DFT-PBE run on CaZnFe4O8 [R3m] finished: volume = 11.3 Å³ per atom
DFT-PBE run on Ba₂IrO₄ (barium iridium oxide) [I4/mmm, no. 139], +3% axial strain in the [100] direction finished: volume = 15.8 Å³ per atom
MACE-MPA-0 (machine-learned potential) run on PbAg₂AsI [P3m1, no. 156] finished: volume = 29.4 Å³ per atom
PET-OMat-S (machine-learned potential) run on Zr₂PbO₃ (zirconium lead oxide) [P6̄m2, no. 187] finished: volume = 15.5 Å³ per atom
DFT-PBEsol run on CdBe3SSe3 [R3m] finished: volume = 18.8 Å³ per atom
MACE-MPA-0 (machine-learned potential) run on HfSn3O8 [P2] finished: volume = 12.3 Å³ per atom
DFT-PBE run on intermetallic GdInPb [P6₃/mmc, no. 194] finished: volume = 28.7 Å³ per atom
PET-OMat-S (machine-learned potential) run on Ni₃PtGeSi₃ [Pm, no. 6] finished: volume = 13.4 Å³ per atom
DFT-PBE run on TiWO₅ (titanium tungsten oxide) [Amm2, no. 38], +3% axial strain in the [001] direction finished: volume = 13.4 Å³ per atom
GFN1-xTB (tight binding) run on Bi₃SbTe₆ [Pm, no. 6] finished: volume = 30.3 Å³ per atom
DFT-PBEsol run on SrSc₂HfO₆ (strontium scandium hafnium oxide) [Imm2, no. 44], under 8 GPa finished: volume = 11.9 Å³ per atom
DFT-PBEsol run on NaNbSe₂ (sodium niobium selenide) [P6₃/mmc, no. 194], ε_biax = +1.2% in the (0001) plane finished: volume = 20.2 Å³ per atom [lab value: unstrained NaNbSe2 (P63/mmc): volume 20.10 Å³/atom (diffraction)]
SevenNet-0 (machine-learned potential) run on Ga (gallium) [Fm3̄m, no. 225] finished: volume = 18.9 Å³ per atom [lab value: Ga (Cmcm): volume 18.63 Å³/atom (220 K, diffraction)]
MACE-MPA-0+D3(BJ) (machine-learned potential) run on CaB6 [Pm-3m] finished: volume = 9.8 Å³ per atom [lab value: volume 10.21 Å³/atom (diffraction)]
EAM (force field) run on NiMoAl10 [P312], -0.5% biaxial strain in the (0001) plane finished: volume = 16.3 Å³ per atom
DFT-PBE run on Na₃Cl₂Br [I4/mmm, no. 139], ε_biax = +3% in the (110) plane finished: volume = 25.6 Å³ per atom
DFT-PBEsol run on MnPtAgGa [F-43m] finished: volume = 14.9 Å³ per atom
optB88-vdW run on ZnGe2SnO5 [P3m1] finished: volume = 14.9 Å³ per atom
DFT-PBEsol run on IrCoSi₂ (iridium cobalt silicide) [P2₁, no. 4] finished: volume = 12.0 Å³ per atom
PET-OMAD-S (machine-learned potential) run on Cs₂CuNbSe₄ (cesium copper niobium selenide) [Fddd, no. 70] finished: volume = 32.4 Å³ per atom [lab value: volume 33.39 Å³/atom (293 K, diffraction)]
PET-OMat-S+D3(BJ) (machine-learned potential) run on rutile germanium oxide [P4₂/mnm, no. 136], ε_biax = +1.6% in the (001) plane finished: volume = 9.8 Å³ per atom [lab value: unstrained GeO2 (P42/mnm): volume 9.23 Å³/atom (diffraction)]
DFT (r2SCAN) run on intermetallic V₁₂AlSn₃ [Pmmm, no. 47], ε_biax = +0.75% in the (100) plane finished: volume = 14.8 Å³ per atom
PET-OMat-S (machine-learned potential) run on CdZnW₂O₈ (cadmium zinc tungsten oxide) [P2, no. 3] finished: volume = 12.4 Å³ per atom
RPBE run on Sr₂CuWS₆ (strontium copper tungsten sulfide) [Fm3̄m, no. 225] finished: volume = 22.5 Å³ per atom